DFT results

| formula | symmetry | case | expt. | theory | remark | highest-frequency Γ mode without LO–TO splitting [cm^-1] |
|---|---|---|---|---|---|---|
| Na3TeF | Pm-3m | +3.6% uniaxial deformation along [111], cell otherwise fixed | - | DFT-PBEsol | without LO-TO splitting | 216 |
| Be3Zn3S5Se | P3m1 | -2% biaxial strain in the (0001) plane | - | DFT-r2SCAN | without LO-TO splitting | 635 |
| NiZrF6 | R-3m | cell parameters taken from PdZrF6 | - | SevenNet-0 (machine-learned potential) | doubtful: it relaxed to a cell whose proportions differ from the given one's by over 8%; without LO-TO splitting | 651 |
| Fe2BiSbO8 | Immm | +2.4% [100] uniaxial strain | - | SevenNet-0 (machine-learned potential) | without LO-TO splitting | 650 |
| Nb3V2Cr | Cmmm | +1.2% biaxial strain in the (001) plane | - | DFT-r2SCAN | without LO-TO splitting | 263 |
| Ba4As2HBr | R-3m | under biaxial strain of +3% in the (0001) plane, other dimensions fixed | - | DFT-PBEsol | without LO-TO splitting | 542 |
| Sn2GeSe6 | R-3 | - | - | DFT (LDA) | without LO-TO splitting | 260 |
| CsCl-type TiCu | - | cell parameters taken from TiRu | - | SevenNet-0 (machine-learned potential) | without LO-TO splitting | 173 |
| Ag2CuAsTe4 | I-4 | - | - | DFT-r2SCAN | without LO-TO splitting | 195 |
| AuAsO4 | C2/c | - | - | DFT-r2SCAN | without LO-TO splitting | 869 |
| TiSiO4 | Cmmm | - | - | DFT-PBEsol | without LO-TO splitting | 849 |
| Y2AlSi2 | Immm | -0.5% (001) biaxial strain | - | PET-OMAD-S (machine-learned potential) | without LO-TO splitting | 393 |
| Pb3GeSe4 | R-3m | - | - | PET-MAD-S 1.6 (machine-learned potential) | without LO-TO splitting | 176 |
| TiTaMo2 | F-43m | - | - | PET-OMAD-S (machine-learned potential) | without LO-TO splitting | 275 |
| PbSi5C4Ge2 | P3m1 | - | - | DFT-r2SCAN | without LO-TO splitting | 836 |
| ScLa2Y | I-4m2 | - | - | DFT-HSE06 | without LO-TO splitting | 144 |
| ZrRu2Ge | P4/mmm | - | - | DFT-r2SCAN | without LO-TO splitting | 246 |
| CaGeTe2 | R-3m | - | - | DFT-PBEsol | without LO-TO splitting | 195 |
| YIr2Zn | R3m | - | - | DFT-PBEsol | without LO-TO splitting | 224 |
| YCuPdIn | F-43m | - | - | DFT-HSE06 | without LO-TO splitting | 177 |
| K2SrCd2S4 | C2/m | cell parameters taken from K2SrZn2S4 | - | DFT-HSE06 | without LO-TO splitting | 322 |
| Mg2SnSiN4 | I-42m | under 10 GPa | - | DFT-r2SCAN | without LO-TO splitting | 843 |
| Zn3S2Se | P3m1 | - | - | DFT-PBEsol | without LO-TO splitting | 332 |
| HgBe7S5Se3 | P3m1 | - | - | DFT-PBEsol | without LO-TO splitting | 637 |
| L12 TaRh3 | Pm-3m | - | - | DFT (LDA) | without LO-TO splitting | 231 |
| Zn2ZrO4 | Imma | - | - | rigid-ion Morse (force field) | without LO-TO splitting | 829 |
| Hf2Sn3S10 | P-3m1 | under +3.6% shear between [11-20] and [0001] | - | rVV10 | without LO-TO splitting | 338 |
| Tl2CdF4 | I4/mmm | - | - | DFT-PBEsol | without LO-TO splitting | 414 |
| beta-Sn | I41/amd | +1.6% biaxial strain in the (100) plane | unstrained Sn (β-Sn, I41/amd): highest zone-centre phonon = 132.5 cm⁻¹ (Γ5 mode, neutron scattering) | DFT-PBEsol | without LO-TO splitting | 138 |
| ZnMoO4 | P2/c | -1.5% (100) biaxial strain | unstrained ZnMoO4 (P2/c): highest zone-centre phonon = 878 cm⁻¹ (powder, FT-Raman) | DFT-HSE06 | without LO-TO splitting | 921 |
| Rb2SrMgBi2 | P-4m2 | - | - | PBE0 | without LO-TO splitting | 180 |
| NiAs-type IrSn | - | under 1.5 GPa | - | DFT-PBEsol | without LO-TO splitting | 180 |